Calculated properties

Task: estimate the GGA-PBEsol result for Hf3SiO8 (Cmmm) (Pmmn site ordering).
Answer: formation energy per atom -3.33 eV atom⁻¹

Task: estimate the PET-MAD-S 1.6 (machine-learned potential) result for WMo2N3 (P-6m2) (remark: without LO-TO splitting).
Answer: maximum zone-center phonon frequency (no LO-TO splitting) 608 cm-1

Task: estimate the PET-OMat-S+D3(BJ) (machine-learned potential) result for LiIn5Te8 (C2).
Answer: V/N 34.1 A^3/atom

Q: What does LDA (VWN) give for h-scandium mononitride?
A: The calculated band gap E_g is 0.33 eV.
Measurements on ScN (Fm-3m) find a band gap of 0.9 eV.

Q: What does GGA-PBEsol give for Co3Cu2 (C2/m) ((100) biaxial strain, ε = +0.8%)?
A: The near-Fermi-level density of states (DOS, window half-width ≈ 0.2 eV) is 1.031 states/eV per atom, the spin polarization near E_F is -68.38 %, the largest single-site spin moment (m_max) is 1.622 μ_B, the strain energy is 0.716 meV/atom and the average in-plane stress (tensile positive) is 1.752 GPa.

Q: What does GGA-PBE give for high-temperature clinoenstatite (magnesium metasilicate) (C2/c) (uniaxial strain ∥ [100]: +0.5%) (remark: without LO-TO splitting)?
A: The maximum zone-center phonon frequency (no LO-TO splitting) is 1032 cm-1.
When unstrained MgSiO3 (R-3) is measured, the highest zone-centre phonon is 802 cm⁻¹ (powder, 293 K, Raman spectroscopy).

Task: estimate the r2SCAN meta-GGA result for a two-dimensional (2D) nanosheet of tantalum ditelluride (remark: doubtful).
Answer: near-Fermi-level density of states (DOS, window half-width ≈ 0.2 eV) 0.619 states/eV per atom

Q: What does PW91 give for InAlO3 (Cm) (remark: doubtful)?
A: The directionally averaged hole effective mass (harmonic mean) is 2.731 m_e.

Q: What does PET-OMat-S+D3(BJ) (machine-learned potential) give for a two-dimensional (2D) nanosheet of gallium(II) telluride (remark: without LO-TO splitting)?
A: The maximum zone-center phonon frequency (no LO-TO splitting) is 282 cm-1.

Q: What does SevenNet-l3i5 (machine-learned potential) give for InSc3O6 (Cm)?
A: The compression modulus is 143 GPa.

Q: What does r2SCAN meta-GGA give for MgCdHg2S4 (Pmm2)?
A: The formation energy per atom is -0.70 eV atom⁻¹.

Q: What does GGA-PBEsol give for a sheet of WSSe (remark: doubtful)?
A: The electron affinity is 4.14 eV.

Task: estimate the GGA-PBE result for In2TiMoO6 (P4/mmm) (remark: doubtful).
Answer: near-Fermi-level density of states (DOS, window half-width ≈ 0.2 eV) 0.469 states/eV per atom

Task: estimate the SevenNet-l3i5 (machine-learned potential) result for Sn4C3Ge (P3m1) (remark: doubtful: it includes the strain energy of another functional's geometry).
Answer: formation energy per atom 0.74 eV atom⁻¹

Task: estimate the GGA-PBE result for strontium subnitride (R-3m).
Answer: V/N 30.0 A^3/atom

Q: What does GGA-PBEsol give for Cu2TlSe2O10 (C2/m) ((001) biaxial strain, ε = +3%)?
A: The calculated band gap E_g is 0.00 eV.

Task: estimate the r2SCAN+rVV10 result for Ga2B2N3As (Pmm2).
Answer: V/N 14.2 A^3/atom

Q: What does GFN1-xTB (tight binding) give for GeBi2Te4 (R-3m) ((0001) biaxial strain, ε = +2%)?
A: The strain energy is 4.046 meV/atom and the average in-plane stress (tensile positive) is 1.093 GPa.

Q: What does GGA-PBEsol give for zinc-blende InP (F-43m)?
A: The V/N is 25.3 A^3/atom.
When it is measured, the volume is 25.03 Å³/atom (diffraction).

Q: What does HSE03 give for ZrVS4 (P-6m2) ((0001) biaxial strain, ε = +1%)?
A: The calculated band gap E_g is 0.00 eV.

Task: estimate the GGA-PBE result for ScLuO3 (R-3c).
Answer: V/N 13.4 A^3/atom

Q: What does GGA-PBEsol give for GeSiO4 (C2) (uniaxial strain ∥ [001]: -1%)?
A: The maximum first-shell Si–neighbour separation r_max is 1.629 angstrom.

Q: What does CHGNet 0.3.0 (machine-learned potential) give for Zn2SSe (P-4m2) ((001) biaxial strain, ε = +2%)?
A: The strain energy is 2.238 meV/atom and the average in-plane stress (tensile positive) is 0.913 GPa.

Q: What does GGA-PBE give for CoNi3Si4 (Pm) (at 4 GPa)?
A: The maximum first-shell Si–neighbour separation r_max is 2.654 angstrom and the relative change in volume ΔV/V_0 is -2.209 %.

Task: estimate the PET-OMat-S (machine-learned potential) result for CaMg2Sb2 (P-3m1) (remark: without LO-TO splitting).
Answer: maximum zone-center phonon frequency (no LO-TO splitting) 238 cm-1

Task: estimate the GGA-PBEsol result for ScAl3C3 (P63/mmc) ((0001) biaxial strain, ε = +1.5%).
Answer: calculated band gap E_g 0.00 eV

Q: What does MACE-MPA-0 (machine-learned potential) give for Sc5In2N7 (R-3m)?
A: The elastic modulus C44 is 96.10 GPa, the isotropic Poisson ratio (VRH) is 0.236, the polycrystalline longitudinal elastic wave velocity v_l is 7.769 km/s, the transverse wave speed c_T in a polycrystalline solid is 4.569 km/s and the Debye temperature from elastic constants is 659.8 K.

Q: What does GGA-PBEsol give for BaSrZr2O6 (R3m) ((0001) biaxial strain, ε = +2.25%)?
A: The a-axis lattice constant is 6.010 angstrom, the unit cell dimension c is 14.18 angstrom, the density is 5.653 g/cm3, the average nearest-neighbor distance ⟨d_NN⟩ is 2.232 angstrom, the minimum first-shell coordination distance d_min of Zr is 2.082 angstrom and the maximum first-shell Zr–neighbour separation r_max is 2.118 angstrom.

Task: estimate the r2SCAN meta-GGA result for In2Ga2AsSb3 (R3m).
Answer: near-Fermi-level density of states (DOS, window half-width ≈ 0.2 eV) 0.054 states/eV per atom

Task: estimate the GFN1-xTB (tight binding) result for Ge3C (R3m).
Answer: V/N 18.6 A^3/atom

Task: estimate the GGA-PBEsol result for PdNiSi2 (Pmn21) (uniaxial strain ∥ [010]: -2.4%).
Answer: maximum first-shell Si–neighbour separation r_max 2.683 angstrom and ⟨ε_⊥⟩ 0.811 %

Task: estimate the rigid-ion Morse (force field) result for BST50 (Amm2) ((001) biaxial strain, ε = +2%) (remark: doubtful).
Answer: V/N 12.8 A^3/atom